DFT results

PBEsol predicts that tetragonal yttrium(III) phosphide (I4/mmm) has a ρ × λ parallel to the c axis of 55.24 10⁻¹⁶ Ω m².
PBE gives the (100) surface of Ti5C2N3 (C2/m) (4.4 Å film) a work function of 4.43 eV.
PBEsol gives rhombohedral Sb2ScFeO6 (R3m) (remark: not the ground state) a cell volume per atom of 13.8 Å3/atom.
PBE+D3(BJ) predicts that a free-standing 2D crystal of trigonal ZrSSe (P3m1) (2-layer stack) has a calculated energy band gap of 0.52 eV. When ZrSSe (P-3m1) is measured, the band gap is 1.46 eV (single crystal, n-type, approximate).
PBE predicts that a neutral C antisite on the Al site in inverse perovskite Sc3AlC (40 atoms/cell) has an electronic density of states near the Fermi level (within about 0.4 eV) of 0.345 states/eV per atom.
HSE06@PBE predicts that a neutral vacancy on the Se sublattice (next to 3 Mo) in hexagonal WMoSe4 (P-6m2) (24 atoms/cell) has a calculated largest energy gap near the Fermi level of 0.771 eV and a calculated gap between the highest occupied and lowest unoccupied levels of 0.771 eV. Experiment gives Mo0.5W0.5Se2 (monolayer, P63/mmc) an optical gap of 1.63 eV (monolayer, 12 K, photoluminescence).
PBEsol predicts that Mg2SnSiO6 (Cc) has a conduction-band effective mass of 0.38 m0.
PBE+D3 gives a free-standing 2D crystal of rhombohedral gallium monosulfide (R-3m) (thickness 1 layer) (remark: doubtful: it includes the strain energy of another functional's geometry) an enthalpy of formation of -0.68 eV per atom.
PBEsol predicts that an orthorhombic CuZnO2(110) slab (Pmma) (7.8 Å slab) has an average distance from each atom to its closest neighbor of 1.911 Å, a slab thickness d between the centres of the outermost atoms of 4.794 Å and a minimum nearest-neighbour distance of 1.838 Å.
PBE gives a rhombohedral TaNbC2(11-20) slab (R-3m) (9.5 Å slab) an average distance from each atom to its closest neighbor of 2.169 Å, a slab thickness d between the centres of the outermost atoms of 7.936 Å and a minimum nearest-neighbour distance of 2.091 Å.
PBE predicts that orthorhombic MgTaVO6 (Amm2) (remark: doubtful: the cell isn't fully relaxed) has a conduction-band effective mass of 2.42 m0.
r2SCAN gives Ti3NbCN3 (Cm) (remark: doubtful: it includes the strain energy of another functional's geometry) an enthalpy of formation of -1.58 eV per atom.